First-principles data

## MoSeTe in P-3m1, Br substituting for Te, under +1.2% of biaxial strain in the (0001) plane (on the ordered crystal's own axes), 1 in 8
rev-vdW-DF2 results
substitutional energy: 0.3 eV

## MnPS3 in C2/m, sheet, 2 layers
DFT-LDA results
remark: not the ground state
work function: 5.3 eV
experiment: MnPS3 (layered MPS3 structure, C2/m): work function = 5.45 eV (few layers, 13 layers, (001) face, ARPES secondary electron cutoff)

## Cd2Zn2SeTe3 in Pmm2
PET-OMAD-S+D3(BJ) (machine-learned potential) results
ΔHf: -0.3 eV per atom

## Hf2ZrS6 in R-3, sheet, 1 layer
PBE+D3(BJ) results
E_vac − E_CBM: 5.2 eV

## Ga2AlP2Sb in P3m1, Ge substituting for P (next to 1 Al and 3 Ga), 1 in 8
GGA-PBE results
lattice parameter along the a axis: 4.045 Å
unit-cell parameter c: 10.15 Å
⟨dNN⟩ (dopant site, 4-fold coordination): 2.443 Å
atomic volume change ΔΩ/Ω0: 0.315 %

## SiGeN2O in Cc
HSE06@PBE results
calculated bandgap energy: 5.4 eV

## InGaO2 in R3m, 2D sheet, number of layers: 4
PBE+D3(BJ) results
mean nearest-neighbour (NN) spacing: 2.044 Å
separation of the outermost nuclei along the surface normal: 23.94 Å
mean interlayer distance: 6.572 Å

## TiMoC2 in R-3m, neutral Ti vacancy, 28-site supercell
GGA-PBE results
D(E) averaged from about 0.4 eV below to about 0.4 eV above EF: 0.330 states/eV per atom

## WGeSi (100) in C2/m, t_film = 4.1 Å
PET-OMAD-S (machine-learned potential) results
surface energy γ: 2.0 J m⁻²

## Ga3AlIn2N6 in P31m, (10-10) surface, 9.9 Å film
GGA-PBEsol results
surface energy γ: 1.6 J m⁻²

## Hf3C2N (001) in I4/mmm, t_film = 13.7 Å
LDA (VWN) results
D(E) averaged from about 0.2 eV below to about 0.2 eV above EF: 0.165 states/eV per atom

## Pb2SSe in P4mm, Sn dopant on a Pb site (next to 2 S and 4 Se), sublattice concentration 1/16
r2SCAN meta-GGA results
substitutional energy: 0.5 eV

## Mg2HgZnSe4 (010) in Cm, t_film = 10.5 Å
GGA-PBEsol results
VBM depth below vacuum: 5.9 eV

## Bi3SbTe6 in Cm
r2SCAN+rVV10 results
remark: doubtful: it includes the strain energy of another functional's geometry
ΔHf: -0.2 eV per atom

## Na4ZrCO6 (100) in C2, t_film = 14.0 Å
GGA-PBE results
surface energy γ: 0.5 J m⁻²

## CaSn (010) in Cmcm, t_film = 11.5 Å
GGA-PBEsol results
mean nearest-neighbour (NN) spacing: 3.084 Å
vertical distance between the film's topmost and bottommost nuclei: 8.538 Å
smallest interatomic separation: 2.941 Å

## MgIn3 in I4/mmm
GGA-PBE results
ΔHf: 0.0 eV per atom

## Sb2Se2Te in R-3m, 2D sheet, number of layers: 2
revPBE+D3(BJ) results
E_vac − E_CBM: 4.4 eV

## PbSe in Cmcm, 2D sheet, number of layers: 3
HSE06@PBE results
calculated lowest direct bandgap: 1.435 eV
experiment: bulk PbSe (rocksalt, Fm-3m): smallest direct gap = 0.29 eV (300 K)

## Zr, (10-10)-oriented film, thickness of about 11 Å, with substitution of the outermost Zr by Ti
GGA-PBE results
D(E) averaged from about 0.2 eV below to about 0.2 eV above EF: 1.492 states/eV per atom
spin polarisation of the electronic states near the Fermi level: 12.02 %
largest single-site spin moment (m_max): 1.174 μB

## D019 MoRh3, neutral Mo vacancy, 24-site supercell
GGA-PBE results
average outward displacement of the defect's nearest neighbors: 0.001 Å
maximum host-atom displacement: 0.042 Å

## CdZn4S5 in Cm, neutral S vacancy (site 2 of 5), 30-atom cell
GGA-PBEsol results
calculated largest eigenvalue gap in the neighborhood of the Fermi level: 1.589 eV
calculated highest occupied to lowest unoccupied eigenvalue gap: 1.589 eV
experiment: CdZn4S5 (alloy, F-43m): band gap = 3.25 eV (film, 190 nm, optical absorption)

## SnSi5 in P-3m1
GGA-PBEsol results
lattice parameter along the a axis: 3.945 Å
unit-cell parameter c: 19.67 Å

## Na2LiN3O6 (010) in Imm2, t_film = 15.4 Å
revPBE results
E_vac − E_CBM: 2.6 eV